Computed values

BEEF-vdW gives TaPt₄S₆Se₄ (No. 156) a density of electronic states g(E) within roughly 0.4 eV on either side of the Fermi level of 0.223 states/eV per atom. Experimentally, LiAlO2 (P41212) has a volume of 10.43 Å³/atom (345 K, diffraction). GGA-PBEsol gives LiAlO₂ (No. 160) an atomic volume of 10 Å³/atom. r²SCAN predicts that Hg₈Ge (No. 139) (on the lattice of Au8Ge) has a calculated band gap of 0.0 eV. HSE06 gives Pb₂Cd₂SnSe₅ (No. 2) (at 1 GPa) a calculated minimum direct band gap of 1.387 eV. PET-OMat-S (machine-learned potential) predicts that V5Mo4 (P-3m1) has an atomic volume of 14 Å³/atom. LDA predicts that Co₅CuAl₄ (No. 123) has a magnetization M of 0.1 μB per atom. PBEsol+DMFT gives Pt₄Mn₅ (No. 139) (on the lattice of Pt4Ni5) a largest long-lived d-shell local moment in the paramagnetic state of 2.622 μB and a maximum instantaneous local moment of a d shell of 3.080 μB. rev-vdW-DF2 gives ZrNiAs (No. 63) (+0.8% biaxial strain in the (001) plane) an atomic volume of 17 Å³/atom. HSE06 predicts that NaLaZr₂O₆ (No. 15) has an E_form of -3.3 eV atom⁻¹. In experiments on unstrained AgAlTe2 (chalcopyrite, I-42d), the band gap is 2.27 eV (direct). r²SCAN predicts that AgAlTe2 (I-42d) (+1.5% biaxial strain in the (100) plane) has a calculated band gap of 1.6 eV. In experiments on MoP (WC-type hexagonal, P-6m2), the bulk modulus is 213 GPa (powder, 300 K, high-pressure synchrotron XRD). r²SCAN predicts that MoP (No. 194) has a B0 of 226 GPa. SevenNet-l3i5 (machine-learned potential) gives TiIr₂ (No. 141) an E_form of -0.7 eV atom⁻¹. r²SCAN predicts that LiCuSe (P63/mmc) has a Debye temperature from elastic constants of 232.0 K. In experiments on LaVO4 (monoclinic monazite, P21/c), the band gap is 3.5 eV (powder). AM05 predicts that LaVO4 (I41/a) has a calculated band gap of 3.1 eV. non-SCC DFTB+LJ (tight binding) gives Mo₃S₄ (No. 148) (+4.5% shear strain between [11-20] and [0001]) an E_strained − E_unstrained of 12.64 meV atom⁻¹ and a tangential stress of 4.067 GPa. HISS predicts that Ca₄Ni₄Cd (No. 12) has an atomic volume of 21 Å³/atom. PBEsol+DMFT predicts that SrNiSb₂O₆ (No. 146) has a largest long-lived d-shell local moment in the paramagnetic state of 1.875 μB and a maximum instantaneous local moment of a d shell of 1.911 μB. GGA-PBEsol gives BaSr₃O₈ (No. 69) (-3% uniaxial strain along [001], other dimensions held) an E_strained − E_unstrained of 10.61 meV atom⁻¹ and a uniaxial stress σ (positive in tension) of -7.306 GPa. r²SCAN predicts that ScTiP₂ (No. 123) has an E_form of -1.4 eV atom⁻¹. As measured, ZnCN2 (I-42d) has a band gap of 4.32 eV (indirect gap). WC predicts that ZnCN₂ (No. 166) has a calculated band gap of 2.0 eV. evGW@r2SCAN gives Cd₄Zn₄Se₇Te (No. 25) a calculated minimum direct band gap of 1.664 eV. optB86b-vdW predicts that In₂Te₂S₃ (No. 12) has a hole effective mass mh* harmonically averaged over directions of 0.240 mₑ. MS-B86bl predicts that Lu4ScAl5 (P4/mmm) has a calculated band gap of 0.0 eV. r2SCAN+rVV10 predicts that Sn₂Ge₂SeTe₃ (No. 6) has a minimum distance from Ge to its nearest neighbors of 2.512 Å and a longest center-to-vertex distance in the Ge coordination polyhedron of 2.794 Å. GGA-PBEsol predicts that Mn2Li3Au3 (Pmmm) (remark: not the ground state) has a magnetization M of 1.0 μB per atom. LDA gives InB₄P₃Sb₂ (No. 160) (remark: doubtful: it includes the strain energy of another functional's geometry) an E_form of 0.2 eV atom⁻¹. GGA-PBEsol gives CdSnBe₂Te₄ (No. 5) (remark: doubtful: the gap is so narrow that the bands may be inverted) an electron effective mass m* of 0.23 mₑ. When AsSb (R-3m) is measured, the volume is 25.35 Å³/atom (diffraction). rev-vdW-DF2 gives AsSb (No. 194) an atomic volume of 25 Å³/atom. r2SCAN+rVV10 predicts that TiSn₃S₆Se₂ (No. 166) has an E_form of -0.7 eV atom⁻¹. r²SCAN predicts that Sc₃HfN₄ (No. 65) has a density of electronic states g(E) within roughly 0.2 eV on either side of the Fermi level of 0.138 states/eV per atom. r2SCAN+D3(BJ) predicts that montroydite (HgO) (Pnma) (-0.75% uniaxial strain along [100]) has a longest center-to-vertex distance in the O coordination polyhedron of 2.062 Å and a mean transverse normal strain of 0.347 %. HSEsol predicts that OCl₂ (No. 141) has a calculated band gap of 3.1 eV.